With DFT-HSE06, we obtain for a (100) slab of tetragonal MgGa2GeN4 in I-42m, No. 121 (d_slab = 9.2 Å) an ionization potential (IP) of 6.60 eV.
With DFT-HSE06, we obtain for the (110) surface of Ti2Ni2AlBi in I-42d (10.3 Å film) an ionization potential (IP) of 4.14 eV.
Calculations on a (110) slab of orthorhombic CuAsTe3 in Cmc21, No. 36 (d_slab = 12.4 Å) with HISS yield an ionization potential (IP) of 4.86 eV.
Calculations on neutral Se_Sb (site 3 of 4) in a sheet of Bi2Sb4SeTe8 (supercell of 30 atoms) with HISS (remark: doubtful) yield an ionization potential (IP) of 5.42 eV.
Calculations on neutral V_Cl (4-fold site) in a sheet of LiZnCl3 (supercell of 40 atoms) with HISS (remark: doubtful) yield an ionization potential (IP) of 5.60 eV.
With DFT-PBEsol, we obtain for the (11-20) surface of SrCuAs in P-6m2 (8.3 Å film) an ionization potential (IP) of 3.34 eV.
Calculations on a (001) slab of monoclinic GeSi5 in P2/c, No. 13 (H-terminated 4.1 Å slab) with sX-LDA yield an ionization potential (IP) of 6.08 eV.
Calculations on a (11-20) slab of trigonal YGaN2 in P3m1, No. 156 (d_slab = 5.3 Å) with DFT-PBEsol yield an ionization potential (IP) of 3.81 eV.
Calculations on the (001) surface of SrH4N2 in I41/amd (13.6 Å film) with WC yield an ionization potential (IP) of 3.92 eV.
With DFT-r2SCAN, we obtain for a (100) slab of orthorhombic In5As4Sb in Imm2, No. 44 (d_slab = 6.6 Å) an ionization potential (IP) of 5.06 eV.
With DFT-r2SCAN, we obtain for a (110) slab of tetragonal HgZnSe2 in I-42d, No. 122 (d_slab = 8.3 Å) an ionization potential (IP) of 5.79 eV.
With DFT-r2SCAN, we obtain for a (101) slab of tetragonal CuAlSe2 in P42/m, No. 84 (d_slab = 4.2 Å) an ionization potential (IP) of 5.37 eV.
Calculations on the (100) surface of Ag3PSe4 in Pmn21 (11.8 Å film) with DFT-PBEsol yield an ionization potential (IP) of 5.10 eV.
With HSE12s, we obtain for an isolated sheet of rhombohedral Y2GeCl2 in R-3m, No. 166 (1-layer slab) an ionization potential (IP) of 4.46 eV.
With sX-LDA, we obtain for a (110) slab of tetragonal SnS2 in I-42d, No. 122 (d_slab = 6.1 Å) an ionization potential (IP) of 7.13 eV. Experiment gives SnS2 (P-3m1) an ionisation energy of 6.44 eV (single crystal, 300 K, slight surface contamination, possible band bending, XPS).
With r²SCAN+rVV10, we obtain for an isolated sheet of monoclinic Hf4TiSSe9 in Cm, No. 8 (2L) an ionization potential (IP) of 5.83 eV.
With DFT-PBEsol, we obtain for a (110) slab of monoclinic YNiF5 in C2/c, No. 15 (d_slab = 10.1 Å) (remark: not the ground state) an ionization potential (IP) of 6.97 eV.
With r²SCAN+D3(BJ)-ATM, we obtain for a (110) slab of tetragonal Li4IrO4 in I4/m, No. 87 (d_slab = 10.1 Å) (remark: not the ground state) an ionization potential (IP) of 4.50 eV.
Calculations on a (110) slab of rutile TiO2 in P42/mnm, No. 136 (d_slab = 9.8 Å) with DFT-PBEsol yield an ionization potential (IP) of 7.44 eV. When the (110) surface of TiO2 (P42/mnm) is measured, the ionisation energy is 7.67 eV (single crystal, (110) face, UPS work function plus XPS valence-band edge).
With DFT (LDA), we obtain for an isolated sheet of CdZn2Se3 an ionization potential (IP) of 6.04 eV.
Calculations on the (101) surface of ZrGeO4 in I41/a (4.4 Å film) with DFT-r2SCAN yield an ionization potential (IP) of 7.29 eV.
With DFT-PBEsol, we obtain for the (001) surface of ScCrO3 in Pnma (7.5 Å film) (remark: not the ground state) an ionization potential (IP) of 4.34 eV.
With DFT-PBEsol, we obtain for a (10-10) slab of rhombohedral InSbSe2 in R-3m, No. 166 (d_slab = 9.6 Å) an ionization potential (IP) of 4.34 eV.
Calculations on a (001) slab of michenerite (PdBiTe) (d_slab = 6.6 Å) with DFT-PBEsol yield an ionization potential (IP) of 4.62 eV.